Sn3Si (P3m1, trigonal) was studied in PET-OMAD-S (machine-learned potential), where its mean atomic volume equals 30.6 Å³/atom.
Within EAM (force field), a (0 1 0) slab of AgAu2 (Immm, orthorhombic) (d_slab = 8.2 Å) is found to have a surface energy per unit area of 1.03 J m-2.
A free-standing 2D crystal of SnF4 (I4/mmm, tetragonal) (4-layer stack) was studied in PBE+D3(BJ), where its electron affinity equals 7.42 eV.
Within PBEsol, a neutral Be-on-Au antisite in AuBe (P213) (32-atom cell, Be-rich) (remark: doubtful) is found to have a formation energy of 0.29 eV.
Within MACE-MPA-0 (machine-learned potential), a (1 0 0) slab of MnP-type NiSi (Pnma, orthorhombic) (d_slab = 10.1 Å) is found to have a surface energy per unit area of 2.04 J m-2.
Si5C3SnGe (Cm, monoclinic) was studied in GFN1-xTB (tight binding), where its shear sound speed (polycrystalline) equals 3.644 km/s and its elastic Debye temperature θ_D equals 485.4 K.
Within PBEsol, HfSnSi2O8 (Immm, orthorhombic) is found to have a volumetric mass density of 6.638 g cm⁻³, an average nearest-neighbor distance of 1.843 Å, an a-axis length of 5.879 Å, a b of 6.334 Å, a lattice parameter c of 6.467 Å and a mean Sn–neighbor distance (6 nearest neighbors) of 2.055 Å.
A (11-20) slab of CdNiSe2 (R3m, rhombohedral) (d_slab = 6.1 Å) was studied in PBE, where its magnetic moment equals 0.16 μB/atom.
Within r2SCAN, a sheet of 1T-HfS2 (P-3m1) (3 layers) is found to have a m_h* (harmonic average over directions) of 0.312 mₑ.
Within PBE, a free-standing 2D crystal of HfSn2TeS4Se (remark: doubtful: it includes the strain energy of another functional's geometry) is found to have an E_mix (reference: HfSn2S5Se and HfSn2Te5Se sheets of the same type) of 3.556 meV atom⁻¹.
A neutral N vacancy (VN) (site 3 of 8) in GeSi5N8 (Pm, monoclinic) (28-atom cell, chemical potentials of the pure elements) was studied in PBE (remark: doubtful), where its formation energy equals 5.22 eV.
A (11-20) slab of Ga3P2As (P3m1, trigonal) (d_slab = 5.8 Å) was studied in PBE, where its ionisation energy equals 5.26 eV.
Zr substituting for Y in elpasolite Rb2NaYF6 (Fm-3m) (1 in 4) was studied in PBEsol, where its total spin magnetic moment of the cell equals 0.947 μB and its maximum atom-resolved spin moment equals 0.370 μB.
A substitutional Ni impurity at the Fe site (NiFe) in FeCu4Al5 (P4/mmm, tetragonal) (1 of 4 replaced) was studied in r2SCAN, where its energy of substitution equals -0.67 eV.
SeS3 (Im-3m, cubic) was studied in PET-OMat-S (machine-learned potential), where its incompressibility equals 76 GPa.
Experimentally, Nd3InN (Pm-3m) has a volume of 24.70 Å³/atom (diffraction). Nd3InN (Pm-3m) was studied in MACE-MPA-0 (machine-learned potential), where its mean atomic volume equals 25.1 Å³/atom.
A sheet of InGaSe2 (R3m) (3 layers) was studied in revPBE+D3(BJ), where its cleaving energy equals 0.51 J m-2.
A (0 0 1) slab of Co (Fd-3m, cubic) (d_slab = 5.9 Å) was studied in PBE, where its electronic density of states near the Fermi level (within about 0.2 eV) equals 1.223 states/eV per atom, its spin polarization around the Fermi energy equals -78.89 % and its maximum atom-resolved spin moment equals 1.859 μB.
Within r2SCAN, In2Au3Sb5 (R3m) is found to have an electronic density of states near the Fermi level (within about 0.2 eV) of 0.559 states/eV per atom.
A (1 1 0) slab of zinc blende SiGe (F-43m, cubic) (H-passivated thin film, t = 7.9 Å) was studied in HSE06, where its calculated direct gap E_g,dir equals 1.900 eV.
Within PBEsol, Al2InB3Sb5As (P1, triclinic) is found to have a ΔE_f of 0.28 eV atom⁻¹.
The (100) surface of GaB2As3 (Imm2) (7.2 Å film) was studied in PBE+D3, where its electron affinity equals 4.57 eV.
A (1 0 0) slab of CeAgCuGe2 (I-4m2, tetragonal) (d_slab = 4.2 Å) was studied in PBE, where its E_vac − E_F equals 3.84 eV.
Within PET-OMat-S+D3(BJ) (machine-learned potential), HfSnS2Se2 (Pm) is found to have a mean atomic volume of 23.8 Å³/atom.
Within PBEsol, a (0 1 0) slab of WMo (Cmmm, orthorhombic) (d_slab = 11.2 Å) (remark: doubtful: it includes the strain energy of another functional's geometry) is found to have a surface energy per unit area of 3.34 J m-2.
In the lab, undoped MgO (Fm-3m) shows a band gap of 7.8 eV. A neutral O self-interstitial (O_i) in MgO (54-atom supercell) was studied in r2SCAN, where its calculated largest gap near E_F equals 5.084 eV and its calculated occupied-unoccupied gap equals 5.084 eV.
Within PBEsol, ScVNi3N5 (Amm2) is found to have an electronic density of states near the Fermi level (within about 0.4 eV) of 0.672 states/eV per atom and an energy relative to the composition-weighted average of ScV4N5 and ScNi4N5 in their P4/mmm forms of -72.01 meV atom⁻¹.
Within PET-MAD-S 1.6 (machine-learned potential), a neutral H interstitial in Ge3Si13 (Cm) (32-atom cell, Ge-rich) is found to have a formation energy of 1.30 eV.
Within PBEsol+D3(BJ), Sb2Ge3O9 (P63/m, hexagonal) (remark: doubtful: it includes the strain energy of another functional's geometry) is found to have a ΔE_f of -1.56 eV atom⁻¹.
The (11-20) surface of Y2CoAgBi2 (R3m) (7.0 Å film) was studied in PET-OMat-S (machine-learned potential), where its surface energy per unit area equals 0.85 J m-2.
A substitutional Ga impurity at the Be site (GaBe) in BeCdHgSe3 (P3m1, trigonal) (1 of 4 replaced) was studied in HSE06 (remark: doubtful: a missing or small moment may come from starting with too little spin, or none), where its total spin magnetic moment of the cell equals 0.000 μB and its maximum atom-resolved spin moment equals 0.000 μB.
Within SevenNet-l3i5 (machine-learned potential), Ge substituting for Si (next to 4 Co and 6 Ni) in CoNi3Si2 (Pmc21) (1 in 8) is found to have an energy of substitution of 0.79 eV.